DFT results

crystal	symmetry	case	experiment	functional	remark	result
lanthanum copper hafnium sulfide (LaCuHfS4)	Imma, #74	-	-	PET-OMAD-S (machine-learned potential)	without LO-TO splitting	highest Γ-point phonon frequency 343 1/cm
ScLa2Y intermetallic	I-4m2, #119	-	-	r²SCAN	-	ρ_calc 5.188 g/cm^3; mean nearest-neighbour distance 3.587 Å; lattice parameter a 5.073 Å; c-axis length 10.24 Å; average distance from the Sc site to its 12 nearest neighbors 3.598 Å
Cu2CdGeTe4	I-42m	-	-	GGA-PBEsol	-	cell volume per atom 27.9 Å³ per atom
Zr3STe5	P3m1, #156	-	-	r2SCAN+rVV10	-	cell volume per atom 29.6 Å³ per atom
InGaSTe2	Cc, #9	-	-	HSE06	-	computed Eg 2.15 eV
barium tin vanadium oxide (BaSnV2O8)	P-3m1, #164	-	-	r2SCAN+rVV10	-	conduction-band effective mass 2.80 m₀
In2SiS	I-42d, #122	-	-	GGA-PBEsol	-	cell volume per atom 26.8 Å³ per atom
HfWMo2Te8	C2	-	-	vdW-DF	-	density of electronic states g(E) within roughly 0.4 eV on either side of the Fermi level 0.679 states/eV per atom
F	Fmmm, #69	under an applied pressure of 3 GPa	-	SevenNet-l3i5+D3(BJ) (machine-learned potential)	without LO-TO splitting	highest Γ-point phonon frequency 810 1/cm
Sn2GeSi9	P3m1, #156	-	-	GGA-PBEsol	-	cell volume per atom 22.3 Å³ per atom
nickel lead oxide (NiPbO3)	R-3, #148	-	-	MACE-MPA-0 (machine-learned potential)	-	elastic stiffness c11 60.95 GPa; elastic stiffness c12 22.62 GPa; elastic stiffness c13 13.45 GPa; elastic stiffness c33 32.49 GPa; elastic stiffness c44 0.26 GPa; maximum zone-centre vibrational frequency of the computational cell 524.9 1/cm
3R-MoTe2	-	+3% equibiaxial strain in (0001), other strain components zero	unstrained MoTe2 (P63/mmc): smallest direct gap = 1.06 eV (spectroscopic ellipsometry)	B3LYP	-	computed min. direct gap 1.706 eV